{"formula": "BaInBi", "sg": "P3m1", "xc": "rSCAN", "hole mass (harmonic mean over directions) [m_e]": 0.216}
{"formula": "AlGaCu2O4", "sg": "Pnnm", "xc": "PBEsol", "mean electron mass [m_e]": 0.56}
{"formula": "Ru5Ni", "sg": "P-6m2", "case": "+3.6% uniaxial strain along [1-100], other dimensions held", "xc": "PBEsol", "remark": "without LO-TO splitting", "top optical phonon [cm-1]": 262}
{"formula": "Zn5Se4Te", "sg": "I-4m2", "case": "+2% biaxial strain in the (100) plane, other dimensions held", "xc": "PET-OMAD-S+D3(BJ) (machine-learned potential)", "energy relative to the unstrained cell [meV/atom]": 8.162, "mean in-plane stress, positive in tension [GPa]": 2.756}
{"formula": "In3Al2SbAs4", "sg": "R3m", "xc": "HSE06", "energy of formation [eV/atom]": -0.38}
{"formula": "SnHgNa2Se4", "sg": "I-4", "xc": "SevenNet-0 (machine-learned potential)", "energy of formation [eV/atom]": -0.64}
{"formula": "In4NAs3", "sg": "P3m1", "case": "at 1.5 GPa", "xc": "PBEsol", "computed band gap [eV]": 0.00}
{"formula": "NiIr2La2", "sg": "Immm", "case": "+1.5% biaxial strain in the (001) plane", "xc": "r2SCAN", "longest distance from Ni to its first shell of neighbours [Å]": 2.576, "strain normal to the (001) plane [%]": -1.349}
{"formula": "SnCuScS3", "sg": "Ama2", "xc": "PET-OMat-S (machine-learned potential)", "lowest optical phonon at the zone centre (negative if imaginary) [cm⁻¹]": 47.91}
{"formula": "KCuO", "sg": "I4/mmm", "xc": "HSE06", "computed smallest direct gap [eV]": 2.862}
{"formula": "Cd4Hg2Se2TeS3", "sg": "C2", "xc": "HSE06", "computed band gap [eV]": 1.16}
{"formula": "BiAlO2S", "sg": "P4mm", "xc": "DD-RSH-CAM", "computed smallest direct gap [eV]": 4.370}
{"formula": "Ba3SiO", "sg": "Imma", "xc": "r2SCAN+D4", "computed smallest direct gap [eV]": 0.227}
{"formula": "Be5Hf", "sg": "P6/mmm", "xc": "r2SCAN", "lattice constant a [Å]": 4.518, "lattice constant c [Å]": 3.436, "density [g/cm³]": 6.111, "mean distance to the nearest neighbour [Å]": 2.232, "experimental value": "a = 4.534, c = 3.471 Å (CaZn5 type, X-ray diffraction), density 6.006 g/cm³ (X-ray density)"}
{"formula": "YPdZnSi2", "sg": "I-4m2", "xc": "BLYP", "remark": "doubtful: it includes the strain energy of another functional's geometry", "energy of formation [eV/atom]": -0.59}
{"formula": "In7As2Sb5", "sg": "R3m", "case": "+0.75% uniaxial strain along [11-20]", "xc": "r2SCAN", "lowest optical phonon at the zone centre (negative if imaginary) [cm⁻¹]": 21.27}
{"formula": "RuHfI6", "sg": "P-31m", "xc": "rVV10", "elastic constant C33 [GPa]": 45.43, "elastic constant C44 [GPa]": 7.92, "Poisson's ratio (Hill average)": 0.261}
{"formula": "AlInP2", "sg": "P3m1", "case": "-1.5% biaxial strain in the (0001) plane", "xc": "LDA", "computed smallest direct gap [eV]": 1.559, "experimental value": "In0.5Al0.5P (zincblende random alloy, F-43m): smallest direct gap 2.6 eV (film, low-temperature optical absorption)"}
{"formula": "AgYAs", "sg": "P63/mmc", "xc": "mBEEF", "remark": "doubtful: it relaxed to a cell whose proportions differ from the given one's by over 8%", "density of states within about 0.2 eV of the Fermi level [states/eV per atom]": 0.631}
{"formula": "Sn2CdBeP4", "sg": "I-4", "xc": "r2SCAN+D3(BJ)", "energy of formation [eV/atom]": -0.21}
{"formula": "SnNi", "sg": "P63/mmc", "xc": "LDA", "computed band gap [eV]": 0.00}
{"formula": "PdTa", "sg": "Pmma", "xc": "PBEsol", "energy of formation [eV/atom]": -0.28}
{"formula": "CoIr3", "sg": "Pm-3m", "xc": "LDA", "remark": "without LO-TO splitting", "top optical phonon [cm-1]": 206}
{"formula": "B19 TiPd", "sg": "Pmma", "case": "+3.38% shear strain between [001] and [100]", "xc": "optB88-vdW", "remark": "without LO-TO splitting", "top optical phonon [cm-1]": 243}